{"formula": "CdMnTe2 (cadmium manganese telluride)", "sg": "Cm, no. 8", "xc": "PBEsol", "formation energy per atom [eV/atom]": -0.16}
{"formula": "Ag2TaNbO6 (silver tantalum niobium oxide)", "sg": "R-3, no. 148", "xc": "SevenNet-l3i5 (machine-learned potential)", "formation energy per atom [eV/atom]": -1.87}
{"formula": "AuO2 (gold oxide)", "sg": "P4_2/mnm, no. 136", "xc": "MACE-MPA-0 (machine-learned potential)", "formation energy per atom [eV/atom]": -0.03}
{"formula": "Mn4Fe4CO", "sg": "Pmmm, no. 47", "xc": "PBEsol", "formation energy per atom [eV/atom]": -0.02}
{"formula": "WMoN2", "sg": "P3m1", "xc": "PET-OMat-S (machine-learned potential)", "formation energy per atom [eV/atom]": -0.39}
{"formula": "InCuH2O2", "sg": "P-4m2, no. 115", "xc": "LDA", "remark": "doubtful: it includes the strain energy of another functional's geometry", "formation energy per atom [eV/atom]": -0.68}
{"formula": "B4N3As", "sg": "P-6m2", "xc": "PET-MAD-S 1.6+D3(BJ) (machine-learned potential)", "formation energy per atom [eV/atom]": 0.13}
{"formula": "K2ZnC2O6", "sg": "R-3m, no. 166", "xc": "MACE-MPA-0 (machine-learned potential)", "formation energy per atom [eV/atom]": -1.75}
{"formula": "In2SeS", "sg": "Cm, no. 8", "xc": "PBEsol+D3(BJ)", "formation energy per atom [eV/atom]": -0.54}
{"formula": "hexagonal ZnS", "case": "initialized in the wurtzite phase", "xc": "TPSS", "remark": "doubtful: it includes the strain energy of another functional's geometry", "formation energy per atom [eV/atom]": -0.78, "experimental value": "ZnS (F-43m): formation enthalpy = -206.1 kJ/mol, or -1.068 eV/atom"}
{"formula": "GeSiP2", "sg": "P3m1, no. 156", "xc": "rVV10", "formation energy per atom [eV/atom]": -0.06}
{"formula": "Zr2Pt3S2Se8", "sg": "P-3m1, no. 164", "xc": "LDA", "remark": "doubtful: it includes the strain energy of another functional's geometry", "formation energy per atom [eV/atom]": -0.85}
{"formula": "Mg3Hg5S7Se", "sg": "P3m1, no. 156", "xc": "MACE-MPA-0 (machine-learned potential)", "formation energy per atom [eV/atom]": -0.61}
{"formula": "Na6PBi", "sg": "P-6m2", "xc": "SevenNet-0 (machine-learned potential)", "formation energy per atom [eV/atom]": -0.32}
{"formula": "Au-Cu-Sn compound Au3CuSn4", "sg": "Pmma, no. 51", "xc": "SevenNet-0 (machine-learned potential)", "formation energy per atom [eV/atom]": -0.14}
{"formula": "Pb-In compound Pb3In5", "sg": "C222, no. 21", "xc": "PET-MAD-S 1.6 (machine-learned potential)", "formation energy per atom [eV/atom]": 0.02}
{"formula": "hexagonal La2O3", "xc": "AM05", "remark": "doubtful: it includes the strain energy of another functional's geometry", "formation energy per atom [eV/atom]": -3.36, "experimental value": "formation enthalpy = -1793.7 kJ/mol (A-type hexagonal)"}
{"formula": "Ta4TiNbC2N4", "sg": "P3m1", "xc": "PBE", "formation energy per atom [eV/atom]": -0.89}
{"formula": "Rb2CdHfSe4", "sg": "P-6m2", "xc": "PBE", "formation energy per atom [eV/atom]": -0.80}
{"formula": "MoReS2Te2", "sg": "P-6m2, no. 187", "xc": "PET-OMat-S (machine-learned potential)", "remark": "doubtful: it includes the strain energy of another functional's geometry", "formation energy per atom [eV/atom]": -0.21}
{"formula": "W4Ag", "sg": "I4/m", "xc": "PET-OMAD-S (machine-learned potential)", "formation energy per atom [eV/atom]": 0.42}
{"formula": "VSbCl", "sg": "P3m1, no. 156", "xc": "PBE+D3(BJ)", "remark": "not the ground state", "formation energy per atom [eV/atom]": -0.45}
{"formula": "CdNiSeTe", "sg": "Cm, no. 8", "xc": "PBEsol", "formation energy per atom [eV/atom]": -0.21}
{"formula": "Pt2ZnSe3 (platinum zinc selenide)", "sg": "P-3m1, no. 164", "xc": "PET-OMat-S (machine-learned potential)", "formation energy per atom [eV/atom]": -0.39}
{"formula": "Hg5STe4", "sg": "R3m, no. 160", "xc": "LAK", "remark": "doubtful: it includes the strain energy of another functional's geometry", "formation energy per atom [eV/atom]": 0.00}
{"formula": "Y2InGa3N6 (yttrium indium gallium nitride)", "sg": "P31m, no. 157", "xc": "PBE", "remark": "doubtful: it includes the strain energy of another functional's geometry", "formation energy per atom [eV/atom]": -0.61}
{"formula": "Zr2N2O", "sg": "I4/mmm", "xc": "PBE", "remark": "doubtful: it includes the strain energy of another functional's geometry", "formation energy per atom [eV/atom]": -2.15}
{"formula": "B20 MnSi", "sg": "P213", "xc": "PBEsol", "remark": "doubtful: it includes the strain energy of another functional's geometry", "formation energy per atom [eV/atom]": -0.56, "experimental value": "formation enthalpy = -60.7 kJ/mol (298 K)"}
{"formula": "Pb4S3Se", "sg": "C2/m, no. 12", "xc": "r2SCAN+rVV10", "remark": "doubtful: it includes the strain energy of another functional's geometry", "formation energy per atom [eV/atom]": -0.71}
{"formula": "CaAl2ZrO6 (calcium aluminum zirconium oxide)", "sg": "R32, no. 155", "xc": "PBE", "formation energy per atom [eV/atom]": -3.03}
{"formula": "GeSb2SeTe3", "sg": "Imm2, no. 44", "xc": "SevenNet-0 (machine-learned potential)", "formation energy per atom [eV/atom]": -0.10}
{"formula": "Li-Ag compound LiAg7", "sg": "Fm-3m, no. 225", "xc": "LAK", "remark": "doubtful: it includes the strain energy of another functional's geometry", "formation energy per atom [eV/atom]": 0.13}